{"compound": "Mo3Mn5Ni3Al", "space_group": "#156", "method": "PBE", "heat of formation [eV atom⁻¹]": -0.09}
{"compound": "alpha-TiBr3", "method": "rev-vdW-DF2", "cell volume per atom [Å³/atom]": 26.8, "measured": "volume = 28.21 Å³/atom (diffraction)"}
{"compound": "Zr2Sn3Se10", "space_group": "#12", "method": "PBE+D3(BJ)", "a-axis lattice constant [Å]": 13.84, "length of lattice vector b [Å]": 3.790, "c lattice constant [Å]": 14.52, "D_calc [g/cc]": 5.827, "avg. NN distance rNN [Å]": 2.704, "angle between the a and c axes of the conventional cell [degrees]": 96.21}
{"compound": "Ti4C3N", "space_group": "#221", "system": "+3% uniaxial strain along [001], other dimensions held", "method": "GFN1-xTB (tight binding)", "energy difference ΔE with respect to the unstrained lattice [meV per atom]": 11.65, "uniaxial stress (tension positive) [GPa]": 11.62}